{"compound": "In", "space_group": "I4/mmm", "system": "+4.5% shear strain between [001] and [100]", "method": "PW91", "remark": "doubtful: the k-mesh, or the interpolation on it, may be too coarse", "Drude plasma energy (mean over directions) [eV]": 10.13, "resistivity times mean free path, ρλ (mean over directions) [10⁻¹⁶ Ω m²]": 7.354, "expt.": "unstrained In (I4/mmm): plasma energy 10.9 eV (unrestricted Drude plus two-Lorentz fit)"}
{"compound": "rhombohedral Sb", "space_group": "R-3m", "system": "-1% biaxial strain in the (0001) plane", "method": "r2SCAN meta-GGA", "Drude plasma energy (mean over directions) [eV]": 2.274, "Drude plasma energy (in the basal plane) [eV]": 2.513, "Drude plasma energy (along c) [eV]": 1.696, "resistivity times mean free path, ρλ (mean over directions) [10⁻¹⁶ Ω m²]": 83.14, "resistivity times mean free path, ρλ (in the basal plane) [10⁻¹⁶ Ω m²]": 71.72, "resistivity times mean free path, ρλ (along c) [10⁻¹⁶ Ω m²]": 122.0}
{"compound": "V2C", "space_group": "P-3m1", "method": "r2SCAN meta-GGA", "remark": "doubtful", "Drude plasma energy (mean over directions) [eV]": 2.704, "Drude plasma energy (in the basal plane) [eV]": 2.673, "Drude plasma energy (along c) [eV]": 2.764, "resistivity times mean free path, ρλ (mean over directions) [10⁻¹⁶ Ω m²]": 21.96, "resistivity times mean free path, ρλ (along c) [10⁻¹⁶ Ω m²]": 20.97}
{"compound": "L12 ScAl3", "space_group": "Pm-3m", "method": "DFT (PBEsol)", "Drude plasma energy (mean over directions) [eV]": 5.766, "resistivity times mean free path, ρλ (mean over directions) [10⁻¹⁶ Ω m²]": 13.06, "Poisson's ratio (Hill average)": 0.184, "longitudinal speed of sound in a polycrystal [km/s]": 7.824, "transverse speed of sound in a polycrystal [km/s]": 4.870, "elastic Debye temperature [K]": 623.0, "expt.": "Poisson's ratio 0.201"}
{"compound": "C2 Ta1 Zr1", "space_group": "P4/mmm, no. 123", "system": "1 + 1 superlattice", "method": "rev-vdW-DF2", "Drude plasma energy (mean over directions) [eV]": 6.280, "Drude plasma energy (in the basal plane) [eV]": 6.159, "Drude plasma energy (along c) [eV]": 6.516, "resistivity times mean free path, ρλ (mean over directions) [10⁻¹⁶ Ω m²]": 9.970, "resistivity times mean free path, ρλ (in the basal plane) [10⁻¹⁶ Ω m²]": 10.33, "resistivity times mean free path, ρλ (along c) [10⁻¹⁶ Ω m²]": 9.313}
{"compound": "hcp Zn", "method": "DFT (PBEsol)", "Drude plasma energy (mean over directions) [eV]": 9.219, "Drude plasma energy (in the basal plane) [eV]": 8.444, "Drude plasma energy (along c) [eV]": 10.60, "resistivity times mean free path, ρλ (mean over directions) [10⁻¹⁶ Ω m²]": 9.153, "resistivity times mean free path, ρλ (in the basal plane) [10⁻¹⁶ Ω m²]": 10.49, "resistivity times mean free path, ρλ (along c) [10⁻¹⁶ Ω m²]": 7.293, "expt.": "plasma energy 10 eV"}
{"compound": "CsCl-type IrAl", "method": "r2SCAN meta-GGA", "Drude plasma energy (mean over directions) [eV]": 4.331, "resistivity times mean free path, ρλ (mean over directions) [10⁻¹⁶ Ω m²]": 24.37}
{"compound": "TiSb2", "space_group": "I4/mcm", "method": "DFT (PBEsol)", "Drude plasma energy (mean over directions) [eV]": 1.609, "Drude plasma energy (in the basal plane) [eV]": 1.513, "Drude plasma energy (along c) [eV]": 1.785, "resistivity times mean free path, ρλ (mean over directions) [10⁻¹⁶ Ω m²]": 69.15, "resistivity times mean free path, ρλ (in the basal plane) [10⁻¹⁶ Ω m²]": 84.43, "resistivity times mean free path, ρλ (along c) [10⁻¹⁶ Ω m²]": 50.77}
{"compound": "N3 Ti1 Zr2", "space_group": "P-3m1, no. 164", "method": "DFT (PBEsol)", "remark": "doubtful", "Drude plasma energy (mean over directions) [eV]": 7.085, "Drude plasma energy (in the basal plane) [eV]": 6.923}
{"compound": "LaIr3B2", "space_group": "P6/mmm", "method": "DFT (PBEsol)", "remark": "doubtful", "Drude plasma energy (mean over directions) [eV]": 3.948, "Drude plasma energy (along c) [eV]": 4.739}
{"compound": "delafossite PtCoO2", "system": "+3% biaxial strain in the (0001) plane", "method": "DFT (PBEsol)", "Drude plasma energy (mean over directions) [eV]": 4.546, "Drude plasma energy (in the basal plane) [eV]": 5.567, "resistivity times mean free path, ρλ (in the basal plane) [10⁻¹⁶ Ω m²]": 15.04, "energy relative to the unstrained cell [meV/atom]": 23.95, "mean in-plane stress, positive in tension [GPa]": 12.02, "mean Fermi velocity [10⁵ m/s]": 6.625}
{"compound": "hexagonal PdTe", "system": "-0.75% biaxial strain in the (0001) plane", "method": "r2SCAN meta-GGA", "remark": "doubtful: the k-mesh, or the interpolation on it, may be too coarse", "Drude plasma energy (mean over directions) [eV]": 5.568, "Drude plasma energy (in the basal plane) [eV]": 4.989, "Drude plasma energy (along c) [eV]": 6.575, "resistivity times mean free path, ρλ (mean over directions) [10⁻¹⁶ Ω m²]": 10.74, "resistivity times mean free path, ρλ (in the basal plane) [10⁻¹⁶ Ω m²]": 13.82, "resistivity times mean free path, ρλ (along c) [10⁻¹⁶ Ω m²]": 7.433}